Computed values

According to r2SCAN+D3(BJ), GaBiS (space group C2/m) has a volume of 27.0 Å³/atom.

According to HSE06, Rb₂SnH₅F (space group I4mm) has a volume of 18.0 Å³/atom.

At the r2SCAN level, In3Ga3P5As (space group P3m1) (-1% uniaxial strain along [1-100]) shows a volume of 23.3 Å³/atom.

At the BLYP level, sodium bismuth tin oxide (NaBiSn₂O₆) (space group Cmm2) shows a volume of 14.5 Å³/atom.

At the r2SCAN level, Mg₃Y₂LuN₃O₃ (space group C2/m) shows a volume of 12.4 Å³/atom.

According to HSE06, intermetallic Nb₆Cu₇ (space group R3̄m) has a volume of 14.6 Å³/atom.

According to r2SCAN, potassium lithium chromium oxide (KLiCrO₄) (space group I4̄) (-1% biaxial strain in the (001) plane) has a volume of 17.4 Å³/atom. Measurements on unstrained KLiCrO4 (Pna21) find a volume of 15.01 Å³/atom (diffraction).

At the rigid-ion Morse (force field) level, strontium aluminum oxide (Sr₃Al₂O₆) (space group I4/mmm) (+1.2% biaxial strain in the (100) plane) shows a volume of 13.1 Å³/atom.

According to GFN1-xTB (tight binding), ordered Ga₀.₅Al₀.₅P₀.₅As₀.₅ (space group Pmm2) (at 6 GPa) has a volume of 20.6 Å³/atom.

According to HSE06, intermetallic PtCd₁₅ (space group P6̄m2) has a volume of 20.9 Å³/atom.

According to PBEsol, intermetallic Hf₂W₇ (space group P3̄m1) (-1% biaxial strain in the (0001) plane) has a volume of 16.3 Å³/atom.

According to HSE06, barium tantalum oxide (BaTaO₃) (space group Pm3̄m) has a volume of 13.6 Å³/atom.

According to r2SCAN, Ni₆BBi₂ (space group Fm3̄m) (+0.5% uniaxial strain along [110]) has a volume of 13.0 Å³/atom.

At the r2SCAN level, Ti5Pb (space group Cmmm) shows a volume of 18.2 Å³/atom.

At the PBEsol level, rubidium potassium magnesium phosphide (Rb₂K₂MgP₂) (space group R3̄m) shows a volume of 37.7 Å³/atom.

At the PBEsol level, intermetallic NbCrPt₆ (space group P4/mmm) shows a volume of 15.0 Å³/atom.